Simulation summary

crystal & space group & system & measured & method & calculated direct band gap [eV] \\
\hline
AgBiSe₂ & R3̄m & - & - & PBEsol & 1.453 \\
M'-type LuTaO₄ & - & - & - & PBE0@PBE & 7.079 \\
Ga₂AlAs₃ & Cm & - & - & HSE06@PBE & 1.166 \\
w-BN & - & - & BN (hexagonal (h-BN), P63/mmc): smallest direct gap = 6.4 eV (film, 300 K, photocurrent spectroscopy) & GW (G0W0@PBE) & 10.28 \\
CuPt-ordered InAlP₂ & R3m & - & Al0.5In0.5P (alloy, F-43m): smallest direct gap = 2.69 eV (film, 5 K) & PBE & 1.627 \\
Al₈As₇Sb & Pm & - & - & PBEsol & 1.173 \\
VReSe2S2 & - & sheet & - & PW91 & 1.203 \\
InLiH2F2 & R3m & at 8 GPa & - & optB88-vdW & 2.914 \\
GaAlO3 & Cm & +0.8% uniaxial strain along [001] & GaAlO3 (alloy, R-3c): band gap = 6.45 eV (film, XPS energy-loss onset) & HSEsol & 5.088 \\
cubic CdS & F4̄3m & - & band gap = 2.42 eV (sphalerite, 298 K) & GW (G0W0@PBEsol) & 1.877 \\
B4 MgO & - & - & MgO (rocksalt, Fm-3m): band gap = 7.5 eV (approximate value) & HSE06@PBE & 4.989 \\
CdInAlO₄ & R3m & pressure: 4.5 GPa & - & PBE & 1.133 \\
BaGaBO₃F₂ & P6₃/m & - & - & HSE06@PBE & 7.526 \\
Ba₃ZrTi₂O₉ & Pmm2 & - & - & PW91 & 2.550 \\
In₂GaP₃ & P3m1 & biaxially strained by +1.5% in the (0001) plane, cell otherwise fixed & - & GLLB-SC & 1.159 \\
Cu₂GaInSe₄ & I4̄ & +1.2% equibiaxial strain in (001) & - & r2SCAN & 0.276 \\
Mo₂SSe₃ & P3̄m1 & +0.75% equibiaxial strain in (0001) & - & HSE06@PBE & 1.748 \\
B1 PbTe & - & +0.5% equibiaxial strain in (001) & unstrained PbTe (rocksalt, Fm-3m): smallest direct gap = 0.32 eV (300 K, direct) & PBE0@PBE & 1.612 \\
BeMg3O4 & P3m1 & - & - & HSE06@PBE & 5.677 \\
BiNbO4 & Cmmm & - & BiNbO4 (P-1): optical gap = 3.36 eV (at an unstated temperature, by diffuse reflectance, on a polycrystal) & PBE0@PBE & 3.487 \\
8H-SiC & - & -1.5% uniaxial strain parallel to [0001] & unstrained SiC (cubic, F-43m): smallest direct gap = 6.0 eV (300 K) & r2SCAN & 3.275 \\
MgGeO₂ & Cm & - & - & HSE06@PBE & 2.799 \\
CdHgSeTe & R3m & pressure: 2 GPa & - & HSE06+D3(BJ) & 0.391 \\
GeSi₃ & P4̄m2 & - & - & GW (G0W0@PBE) & 1.137 \\